First-principles data

| Formula | Space group | experiment | Method | Result |
|---|---|---|---|---|
| Na2O6RhTe | R3, #146 | - | r²SCAN | volume 12.5 Å³/atom |
| Au3BiBr6 | R-3, #148 | - | HSE | theoretical band gap 3.30 eV |
| ClHg | P21/c, #14 | Hg2Cl2 (I4/mmm): cohesive energy 631.21 kJ/mol (enthalpy of atomisation at 298.15 K) | r2SCAN+rVV10 | cohesive energy 1.75 eV/atom |
| GaTi4 | I4/m, #87 | - | r²SCAN | density 5.23 g/cm³; energy above competing phases 35 meV/atom; cohesive energy 4.56 eV/atom; states at Fermi level 0.87 per eV per atom |
| Cl6CoRu | R3, #146 | - | r2SCAN+U+rVV10 | energy of formation -0.83 eV/atom |
| Pd4Pt8Te5 | I4/mmm | - | r²SCAN | net moment 0.00 μB/atom |
| AsKMn4Te3 | Amm2, #38 | - | r2SCAN+rVV10 | largest atomic moment 4.03 μB; magnetisation 0.00 T; lead of parallel spins over the best other order -391 meV per magnetic atom |
| CsO3Ru | P63/mmc, #194 | - | r2SCAN+rVV10 | energy of formation -1.44 eV/atom |
| As4Ce3Co3 | I-43d, #220 | - | GGA-PBE | largest atomic moment 0.42 μB; magnetisation 0.12 T; size of the spin polarisation at Fermi level 17 %; lead of parallel spins over the best other order 2 meV per magnetic atom |
| AsMn | F-43m, #216 | AsMn (P63/mmc): formation enthalpy -59.9 kJ/mol, or -0.3104 eV/atom (powder) | r²SCAN | energy of formation -0.17 eV/atom |
| Ir3Ni4Pt2Ta3 | C2/m, #12 | - | r²SCAN | net moment 0.00 μB/atom |
| AgAuLa | C2/m, #12 | - | r²SCAN | net moment 0.00 μB/atom |